TaNb3(PO4)6 in R3 by HSE -> ε∞ 3.72, index of refraction (n) 1.93, birefringence δ 0.270, reflectance in the transparent region below the gap 0.101, electronic dipole polarizability 55.6 Å³ per formula unit
ThTi2O6 in C2/c, at 300 K by r²SCAN -> phonon frequency below which 50% of the heat is carried for a grain size of 100 nm 69 cm⁻¹, phonon frequency below which 90% of the heat is carried for a grain size of 100 nm 293 cm⁻¹
SrNb2O6 in P-31m by r²SCAN -> volume per atom 14.4 A^3/atom; vs lab value: SrNb2O6 (P21/c): volume 13.18 Å³/atom (diffraction)
Ca2FeSbO6 in P21/c, at 600 K by r2SCAN+U -> κL along a in a single 100 nm grain 2.8 W/mK, κL ∥ b (within one 100 nm grain) 2.7 W/mK, intragranular κ_lat along the c axis (grain size 100 nm) 2.9 W/mK
Sr7H12Cl2 in P-6 by r²SCAN -> avg. on-site spring constant k of Sr 95 N/m, avg. on-site spring constant k of H 42 N/m, avg. on-site spring constant k of Cl 48 N/m
Ca4RhO6 in R-3c, at 300 K by r²SCAN -> median heat-carrier MFP 17 nm, median vg of heat-carrying phonons 3.5 km s⁻¹, median relaxation time of heat-carrying phonons 4.1 ps
ilmenite NiTiO3 by r2SCAN+U -> dω_max/dP 3.5 cm-1/GPa, Grüneisen parameter of the highest-frequency mode 1.00, minimum of −∂ln ωi/∂ln V over modes with ωi ≥ 50 cm-1 0.75, K 199 GPa
Sr6CuRu2O12 in C2/m, at 300 K by r²SCAN -> κL along a in a single 100 nm grain 1.8 W/mK, κL ∥ b (within one 100 nm grain) 2.3 W/mK, intragranular κ_lat along the c axis (grain size 100 nm) 2.0 W/mK
BaSrCa2Sb2O in I4mm by r2SCAN and r2SCAN+rVV10 -> ordinary refractive index 2.829, refractive index for polarisation parallel to the c-axis 2.649
beta1-Cu3Al, hole carriers by r2SCAN + spin-orbit coupling (remark: The undoped crystal's own electrons and holes change the coefficient by 10 μV/K or more up to 10²¹ per cm³ at 300 K, up to 10²¹ at 600 K and up to 10²¹ at 900 K, and the second set's often at heavier doping and lower temperature too. Those values hang on the overlap, and on giving electrons and holes the same relaxation time. r2SCAN can close a real gap) -> Seebeck coefficient at 900 K and a carrier concentration of 1e+18 cm⁻³ 0 μV K⁻¹, Seebeck coefficient at 900 K and a carrier concentration of 1e+19 cm⁻³ 0 μV K⁻¹, Seebeck coefficient at 900 K and a carrier concentration of 1e+20 cm⁻³ 0 μV K⁻¹, Seebeck coefficient at 900 K and a carrier concentration of 1e+21 cm⁻³ 0 μV K⁻¹
Ba4BiPO in I4mm, electrons by HSE06 + spin-orbit coupling -> Seebeck coefficient at 600 K and a carrier concentration of 1e+18 cm⁻³ -440 μV K⁻¹, Seebeck coefficient at 600 K and a carrier concentration of 1e+19 cm⁻³ -250 μV K⁻¹, Seebeck coefficient at 600 K and a carrier concentration of 1e+20 cm⁻³ -100 μV K⁻¹
Cu4ZrTe4 in I-42m, at 600 K by r2SCAN+rVV10 -> phonon frequency below which 50% of the heat is carried for a grain size of 100 nm 40 cm⁻¹, phonon frequency below which 90% of the heat is carried for a grain size of 100 nm 73 cm⁻¹
Dy2O3 in P-3m1, holes by r2SCAN + spin-orbit coupling -> Seebeck coefficient at 300 K and a carrier concentration of 1e+18 cm⁻³ 524 μV K⁻¹, Seebeck coefficient at 300 K and a carrier concentration of 1e+19 cm⁻³ 330 μV K⁻¹, Seebeck coefficient at 300 K and a carrier concentration of 1e+20 cm⁻³ 166 μV K⁻¹, Seebeck coefficient at 300 K and a carrier concentration of 1e+21 cm⁻³ 96 μV K⁻¹
LaMnO4 in I41/amd by r2SCAN+U -> vibrational free energy F_vib at T = 50 K 65 meV atom⁻¹, vibrational free energy F_vib at T = 100 K 63 meV atom⁻¹, vibrational free energy F_vib at T = 200 K 52 meV atom⁻¹, vibrational free energy F_vib at T = 298 K 34 meV atom⁻¹, vibrational free energy F_vib at T = 600 K -60 meV atom⁻¹, vibrational free energy F_vib at T = 1000 K -240 meV atom⁻¹
Na3IrO4 in Cmmm, at 600 K by r²SCAN -> median vg (heat carriers, highest-κ direction) 2.8 km s⁻¹, median phonon lifetime (heat-carrying modes, κ_max direction) 2.2 ps
KLiSi2O5 in P21, at 300 K by r²SCAN -> median phonon group velocity (heat-carrying modes, minimum-κ direction) 1.6 km s⁻¹, median τph (heat carriers, lowest-κ direction) 2.6 ps